Calculated properties

| Formula | Symmetry | Theory | Mean atomic volume [Å³ per atom] | expt. |
|---|---|---|---|---|
| Mg5Te4S | I-4m2 | r2SCAN+rVV10 | 30.9 | - |
| H3O2 | C2/c | r2SCAN+rVV10 | 7.6 | - |
| hexagonal CaGaGe | P6₃/mmc, #194 | DFT (r2SCAN) | 22.1 | volume 22.31 Å³/atom (diffraction) |
| orthorhombic Au₂SiO₃ | P2₁2₁2₁, #19 | hybrid DFT (HSE06) | 16.1 | - |
| monoclinic MgHg₂Te₃ | Cc, #9 | DFT (r2SCAN) | 34.9 | - |
| PuHg8 | I4/mmm | DFT (r2SCAN) | 25.1 | - |
| tetragonal Li₂Sr₂Nb₃O₁₀ | I4/mmm, #139 | r2SCAN+rVV10 | 12.1 | - |
| parkerite-type Ni₃Bi₂Se₂ | - | r2SCAN+rVV10 | 19.1 | volume 19.37 Å³/atom (diffraction) |
| orthorhombic RbMoSbO₆ | Ima2, #46 | DFT (r2SCAN) | 15.3 | - |
| cubic Hg₃BeSe₄ | P-43m, #215 | DFT (r2SCAN) | 25.9 | - |
| trigonal SrAg₂Se₂ | P-3m1, #164 | r2SCAN+rVV10 | 24.4 | - |
| hexagonal Y₄AlN₃ | P6₃/mmc, #194 | DFT (r2SCAN) | 17.5 | - |
| tetragonal Sc₅P₄Se | I4/m, #87 | DFT (r2SCAN) | 19.1 | - |
| orthorhombic KNaGeO₃ | Pna2₁, #33 | DFT (r2SCAN) | 14.6 | - |
| monoclinic lithium metaarsenate (LiAsO₃) | C2/c, #15 | hybrid DFT (HSE06) | 12.5 | volume 11.80 Å³/atom (diffraction) |
| La3AlTe6 | Cmc21 | HSE06+D3 | 33.8 | - |